[vdW-DF2] ordered SnSe1.5Te0.5, 2D slab: calculated energy band gap = 0.0 eV
[DFT (PBEsol)] InSbNi2O6 in R3, +1% biaxial strain parallel to (0001): net spin moment = 0.0 μ_B/atom
[RPBE] Ag3CdNiSe4 in P-43m, spins alternating (111) planes: net spin moment = 0.0 μ_B/atom
[DFT (PBEsol)] Cs2FCl in R-3m: calculated energy band gap = 5.1 eV
[r2SCAN meta-GGA] K6ZnSe4 in P63mc, at 1.5 GPa: average electron effective mass = 0.34 mₑ
[PBE+D3(BJ)] ordered W0.5Mo0.5S2 in Pmma, at 3 GPa: maximum first-shell S–neighbour separation r_max = 2.397 Å, relative change in volume ΔV/V_0 = -4.635 %
[DFT-LDA] rock-salt CrN in Fm-3m (remark: not the ground state): net spin moment = 0.6 μ_B/atom
[rev-vdW-DF2] MoPtS4 in P2/m: average DOS within approximately ±0.2 eV of the Fermi level = 0.559 states/eV per atom
[DFT (PBEsol)] TiV3O8 in Cm, -1.2% biaxial strain parallel to (001): net spin moment = 0.2 μ_B/atom
[DFT (PBE)] Pb3STe2 in I4/mmm, -0.8% biaxial strain in the (001) plane: calculated energy band gap = 0.3 eV
[DFT (PBEsol)] WPb2 in P6_222: average volume per atom = 22 Å³/atom
[PET-OMAD-S (machine-learned potential)] LuGaO3 in P6_3/mmc, +0.5% biaxial strain parallel to (0001) (remark: without LO-TO splitting): highest Γ-point phonon frequency = 629 cm^-1
[DFT (PBEsol)] HfTa2Nb2N5 in I4mm, +1.5% biaxial strain in the (001) plane (remark: doubtful): average DOS within approximately ±0.2 eV of the Fermi level = 0.390 states/eV per atom, E(ε) − E(0) = 11.56 meV per atom
[rev-vdW-DF2] GeBiSbS4 in R3m: lattice parameter along the a axis = 3.911 Å, c-axis lattice parameter = 37.80 Å, calculated density = 5.288 g/cm^3, average nearest-neighbor distance = 2.693 Å
[MACE-MPA-0 (machine-learned potential)] Zn3PSb in Pmm2: formation enthalpy = 0.0 eV per atom
[MACE-MPA-0 (machine-learned potential)] InNbO4 in Cmmm: lowest zone-center optical phonon frequency (negative if imaginary) = -132.0 cm^-1
[DFT (PBEsol)] ordered AlP0.25As0.75 in Pmm2: maximum first-shell P–neighbour separation r_max = 2.397 Å
[rev-vdW-DF2] PbSn3O4 in Cm, at 2 GPa: average electron effective mass = 0.26 mₑ
[rSCAN] SiC in P3m1: average DOS within approximately ±0.2 eV of the Fermi level = 0.300 states/eV per atom
[RPBE] In2GaAlO6 in R3: calculated energy band gap = 1.7 eV
[r2SCAN meta-GGA] GeHfO4 in F-43m (remark: doubtful): hole conductivity effective mass (directional harmonic mean) = 2.721 mₑ
[DFT (PBEsol)] MnFePtNi9 in Amm2: lattice parameter along the a axis = 3.524 Å, b = 5.007 Å, c-axis lattice parameter = 15.04 Å, calculated density = 10.44 g/cm^3, average nearest-neighbor distance = 2.456 Å
[DFT (PBE)] Pb2AsVO6 in P4/mmm: density of states at the Fermi level = 0.237 states/eV per atom, spin polarisation in the vicinity of the Fermi level = 65.93 %, max. atomic spin moment m_s = 1.080 μ_B
[PET-OMAD-S (machine-learned potential)] Na4Au2SbAs in Amm2, +1.5% biaxial strain parallel to (100): average volume per atom = 24 Å³/atom
[PET-OMat-S (machine-learned potential)] Ag3Cu3Pb2 in Pmm2 (remark: without LO-TO splitting): highest Γ-point phonon frequency = 172 cm^-1
[SevenNet-l3i5+D3(BJ) (machine-learned potential)] CdZnSeTe in Pmm2, -0.8% biaxial strain parallel to (100): average volume per atom = 28 Å³/atom
[DFT (PBE)] Ni in Fm-3m, collinear AFM, moments changing sign from one (111) plane to the next: max. atomic spin moment m_s = 0.000 μ_B; vs measured: Ni (Fm-3m): ordered moment = 0.6 μB (for Ni, reduced to saturation at 0 K)
[r2SCANh] ScSi2TaO8 in I-4m2, +1.5% biaxial strain parallel to (110): calculated energy band gap = 4.9 eV
[rev-vdW-DF2] orthorhombic SiSe2, -1.5% biaxial strain parallel to (100): average volume per atom = 27 Å³/atom; vs measured: unstrained SiSe2 (Ibam): volume = 28.28 Å³/atom (diffraction)
[HSE06@PBE] pyrite-type CdSe2 in Pa-3: calculated energy band gap = 1.4 eV
[PET-OMat-S (machine-learned potential)] YNi2B2C in I4/mmm, -2% biaxial strain in the (001) plane: average volume per atom = 11 Å³/atom
[PW91] rutile TiO2 (remark: doubtful): average electron effective mass = 0.87 mₑ; vs measured: TiO2 (anatase, I41/amd): electron mass = 1 m_e (approximate)